First-principles data

With GGA-PBEsol, we obtain for Heusler Ru2HfSn (space group Fm-3m) a bulk modulus of 222 GPa.
Calculations on Ba2Zr2Hf3O12 (space group R-3) with PET-OMat-S (machine-learned potential) yield a bulk modulus of 122 GPa.
Calculations on trigonal Mn2CaPAs (space group P3m1, #156) (pressurized to 4 GPa) with GGA-PBE yield a net magnetization of 0.0 Bohr magnetons per atom.
With GGA-PBEsol, we obtain for orthorhombic Al3InSb2As2 (space group Amm2, #38) a theoretical density of 4.490 g cm⁻³, a ⟨dNN⟩ of 2.559 Å, an a of 4.248 Å, a unit-cell edge length b of 8.530 Å, a cell length c of 12.03 Å and a mean distance between the indium site and the 4 closest atoms of 2.693 Å.
Calculations on rhombohedral zinc iron hafnium oxide (ZnFe2HfO6) (space group R3, #146) with GGA-PBE yield a cell volume per atom of 11 Å3/atom.
With SevenNet-0 (machine-learned potential), we obtain for monoclinic Fe2Co3Ni intermetallic (space group Cm, #8) a cell volume per atom of 11 Å3/atom.
Calculations on wurtzite SiGe (space group P63mc) with PET-OMAD-S (machine-learned potential) yield an E_form of 0.0 eV per atom.
Calculations on cubic NiSiAs (space group F-43m, #216) with GGA-PBEsol yield a cell volume per atom of 15 Å3/atom.
Calculations on Zn2SeTe (space group P3m1) with GGA-PBE yield a softest optical mode frequency at q = 0 (negative if unstable) of 45.44 cm^-1.
As measured, LiCl (Fm-3m) has a formation enthalpy of -2.12 eV/atom (298 K, thermochemical tables). With PET-MAD-S 1.6 (machine-learned potential), we obtain for rock-salt LiCl (space group Fm-3m, #225) an E_form of -2.1 eV per atom.
Calculations on B2 CoAl (space group Pm-3m) (+2.25% uniaxial strain along [001], other dimensions held) with r2SCAN meta-GGA yield a DOS near EF (about ±0.2 eV) of 0.380 states/eV per atom.
With r2SCAN meta-GGA, we obtain for rhombohedral titanium gallium oxide (TiGa3O6) (space group R3, #146) a DOS near EF (about ±0.2 eV) of 0.384 states/eV per atom, a spin polarisation near the Fermi level of 97.07 % and a largest on-site spin moment of 0.852 Bohr magnetons.
With GGA-PBE, we obtain for orthorhombic GeTiO4 (space group Cmmm, #65) a softest optical mode frequency at q = 0 (negative if unstable) of 66.44 cm^-1.
With GGA-PBE, we obtain for orthorhombic scandium strontium tantalum oxide (ScSr2TaO6) (space group Pmm2, #25) (+1% axial strain in the [100] direction) a ⟨ε⊥⟩ of -0.225 %.
With PET-OMat-S (machine-learned potential), we obtain for In2GaSb3 (space group I-4m2) a C44 of 26.62 GPa, a Poisson's ratio (Voigt–Reuss–Hill average) of 0.277, a Vickers hardness predicted by an empirical model of 2.932 GPa, a longitudinal sound speed in the polycrystalline material of 3.428 km s⁻¹, a shear sound speed (polycrystalline) of 1.903 km s⁻¹ and an elastic Debye temperature θD of 194.2 K.
Calculations on CdZn7S6Te2 (space group P3m1) with PET-OMAD-S (machine-learned potential) yield a bulk modulus of 64 GPa.